DFT (r2SCAN) gives seligmannite PbCuAsS3 a lattice constant a of 7.640 angstrom, a cell length b of 8.171 angstrom and a lattice parameter c of 8.930 angstrom. Experimentally, it has a = 7.636, b = 8.081, c = 8.747 Å (diffraction, on the paper's own axes).

DFT-PBEsol predicts that Rb2Zn3(SeO3)4 [P2_1/c] has a lattice constant a of 14.157 angstrom, a cell length b of 6.995 angstrom, a lattice parameter c of 14.936 angstrom and an interaxial angle β of 95.01 deg.